Simulation summary

formula, symmetry, system, functional, remark, result, experimental value
BiSbSTe2, R3m, "sheet, 3-layer-thick film", r2SCAN+D3(BJ), doubtful, E_vac − E_CBM 3.92 eV, -
ordered W0.5Mo0.5Se0.75Te1.25, P3m1, "antimony-on-tellurium substitution (Sb(Te)) (site 4 of 5), 1 out of 15", r2SCAN+rVV10, doubtful, net μ_spin per cell 0.362 μ_B; maximum site-projected spin moment 0.048 μ_B, -
ordered Mg0.5Zn0.5O(010) surface, Pmc21, 5.6 Å thick layer, MACE-MPA-0+D3(BJ) (machine-learned potential), -, surface energy 1.51 J/m2, -
ruthenium diselenide(100) surface, Pnnm, 9.8 Å thick layer, DFT (PBE), -, electron work function 4.77 eV, -
In7PAs6, R3, "Zn substituting for In (site 1 of 3), 1 in 14", r2SCAN+rVV10, doubtful: it includes the strain energy of another functional's geometry, substitutional energy 0.78 eV, -
zinc orthostannate(010) surface, Pbam, 4.9 Å thick layer, DFT (PBE), -, surface energy 0.39 J/m2, -
phosphorus, -, "substitutional arsenic dopant (As(P)) in a sheet, in-plane εxx = εyy = +0.8%, 1/32 substitution", DFT (PBE), -, lattice parameter a 3.326 Å; b-axis lattice constant 4.660 Å; thickness d from the bottommost to the topmost atom 2.298 Å; average distance from the dopant site to its 3 nearest neighbors 2.378 Å; relative change in area per atom 0.000 %, -
MgP2SnS6, C2, "sheet, 1 layer", r2SCAN+rVV10, -, E_form -0.64 eV per atom, -
Rb2KAsCl5F, I4mm, -, DFT (PBEsol), -, conduction-band effective mass 0.87 m_0, -
α-quartz silica(0001) surface, P3221, 10.9 Å thick layer, DFT (PBEsol), -, "theoretical direct gap Eg,dir 3.807 eV", "bulk SiO2 (P42/mnm): optical gap = 8.75 eV (single crystal, 290 K, optical absorption threshold)"
RuCoNiGe6(110) surface, Imm2, 13.1 Å thick layer, r2SCAN+rVV10, -, density of electronic states g(E) within roughly 0.2 eV on either side of the Fermi level 0.469 states/eV per atom, -
indium nitride(110) surface, F-43m, 10.7 Å thick layer, PBE+D3(BJ), -, E_vac − E_CBM 4.76 eV, InN (P63mc): electron affinity = 5.8 eV (approximate)
BiSbSe3, C2/m, "sheet, 2-layer-thick film", GLLB-SC, -, theoretical bandgap energy 1.06 eV, -
K2PbSiTe4, C2/m, -, PET-MAD-S 1.6 (machine-learned potential), -, volume per atom 33.6 Å3/atom, -
germanium telluride, -, "(11-20) film, thickness t ≈ 13 Å", hybrid DFT (HSE06), -, E_vac − E_CBM 4.03 eV, -
ordered Ga0.5Al0.5P0.5Sb0.5(11-20) surface, R3m, 8.2 Å thick layer, DFT (PBEsol), -, surface energy 0.61 J/m2, -